Computed values

Q: What does GGA-PBEsol give for Hg3AsSe4I [P6_3mc] (under an applied pressure of 4.5 GPa)?
A: The atomic volume is 24.9 A^3/atom.

Q: What does SevenNet-l3i5 (machine-learned potential) give for ordered Hf0.75Zr0.25N [Pm-3m] (remark: without LO-TO splitting)?
A: The highest-frequency Γ mode without LO–TO splitting is 523 cm⁻¹.

Task: estimate the GLLB-SC result for ordered In0.25Al0.75N [P3m1] (under an applied pressure of 15 GPa).
Answer: hole conductivity effective mass (directional harmonic mean) 0.932 m0

Experiment gives SnO2 (P42/mnm) a volume of 11.92 Å³/atom (diffraction).
Task: estimate the GGA-PBEsol result for SnO2 [P3_221].
Answer: atomic volume 16.4 A^3/atom

Q: What does GGA-PBE give for Ta2O5 [Pmmn] (remark: doubtful)?
A: The shortest distance between tantalum and a neighbouring atom is 1.866 Å.

Task: estimate the DFT-LDA result for AlB5As6 [P-62m].
Answer: electron band mass 0.34 m0

Measurements on unstrained Si3N4 (amorphous) find a band gap of 5.0 eV (approximate value).
Q: What does HSE06@PBE give for willemite-II Si3N4 [I-43d] (-1.5% biaxial strain in the (111) plane)?
A: The computed energy gap is 5.51 eV.

Task: estimate the DFT-LDA result for a freestanding sheet of HfSnS4 (uniaxial Δa/a_0 = +4.5%, with a the shortest lattice vector).
Answer: computed energy gap 0.30 eV

Task: estimate the PET-OMat-S (machine-learned potential) result for GeSi2N4 [Pm] (-2% equibiaxial strain in (100)).
Answer: energy difference ΔE with respect to the unstrained lattice 11.92 meV atom⁻¹ and average in-plane normal stress (+ tensile, − compressive) -8.613 GPa

Q: What does GGA-PBEsol give for ordered In0.5Al0.5N [P3m1] (+2% equibiaxial strain in (11-20)) (remark: doubtful)?
A: The ⟨ε_∞⟩ is 6.788.

Task: estimate the mBJ result for cubic BaZrO3 [Pm-3m] (+2.25% uniaxial strain parallel to [001]) (remark: doubtful).
Answer: hole conductivity effective mass (directional harmonic mean) 1.562 m0

Q: What does GGA-PBE give for ordered Ba0.5Sr0.5HfO3 [P4/mmm] (P4/mmm ordered phase, 67% dissimilar pairs) (remark: doubtful: it includes the strain energy of another functional's geometry)?
A: The energy difference ΔE with respect to the P4/mmm arrangement having 33% dissimilar-atom pairs is 2.423 meV atom⁻¹.

Q: What does GGA-PBEsol give for BaAl2PbO6 [P4/mmm] (under an applied pressure of 1.5 GPa)?
A: The atomic volume is 11.0 A^3/atom.

Q: What does GGA-PBEsol give for Sb3Te4 [P6_3/m]?
A: The enthalpy of formation is 0.04 eV atom⁻¹.

Q: What does MACE-MPA-0 (machine-learned potential) give for Sc2InN3 [P4/mmm]?
A: The lowest zone-center optical phonon frequency (negative if imaginary) is 88.47 cm⁻¹.

Task: estimate the rev-vdW-DF2 result for Ga3AlN3Sb [P3m1] (remark: doubtful).
Answer: mean density of states in a window of roughly ±0.2 eV centred on E_F 0.122 states/eV per atom